Calculated properties

1. CoFeO(PO4) [C2/c], element: Co: PBEsol+U+V mean Hubbard parameter U from linear-response calculations 7.99 eV, mean linear-response V (metal–ligand) 1.10 eV, fraction of d character at the top of the valence band in PBEsol+U+V 14 %
2. CsCu₂NiF₉ [Cmmm]: r²SCAN E_form -2.1 eV/atom
3. Li₂V₂O₅(SO₄) [Cc], spin-paired calculation: r2SCAN+U density ρ 2.68 g/cc
4. HgZn₂Cl₆ [C2/m]: HSE06 calculated band gap 3.2 eV
5. GdU₂O₅F [Imm2]: r²SCAN calculated band gap 0.6 eV
6. HfTa₂B₇ [Pmmm], spin-paired calculation: r²SCAN E_form -0.6 eV/atom
7. LiMg₆GaO₈ [Fm3̄m]: HSE06 net magnetic moment μ 0.0 Bohr magnetons per atom
8. Ba₂PbTeO₆ [I4/m]: HSE06 net magnetic moment μ 0.0 Bohr magnetons per atom
9. Ti₅Sn₂S₁₂ [P2/m], start: r²SCAN: G0W0 from r2SCAN G0W0-corrected r2SCAN minimum direct band gap 0.99 eV, r2SCAN-based G0W0 direct–fundamental gap difference 0.00 eV
10. BeGaAsTe [R3m]: HSE06 calculated band gap 1.6 eV
11. Li₂BeH₄ [F4̄3m]: r²SCAN cell volume per atom 10 Å³/atom [experiment: Li2BeH4 (P21/c): volume 8.76 Å³/atom (293 K, diffraction)]
12. CdAuI3 [R3]: GGA-PBE calculated E_g^dir 2.92 eV
13. Cu₂O₃ [R3̄c], start: r²SCAN: G0W0 from r2SCAN r2SCAN+G0W0 band gap 1.04 eV, spin-conserving E_g^dir (G0W0/r²SCAN) 1.09 eV, splitting between majority- and minority-spin conduction band minima in r²SCAN-based G0W0 0.00 eV, exchange splitting of the valence band maximum from G₀W₀ on top of r²SCAN 0.00 eV
14. Cs₂AgF₆ [Cmcm]: r²SCAN calculated E_g^dir 0.59 eV
15. CoScTaO₅ [Cmc2₁]: GGA-PBE cell volume per atom 13 Å³/atom
16. BaCu₂O₂ [P3̄m1]: r²SCAN density ρ 4.26 g/cc, signed distance to the hull of all other phases (positive above) 174 meV/atom, cohesive energy 4.42 eV/atom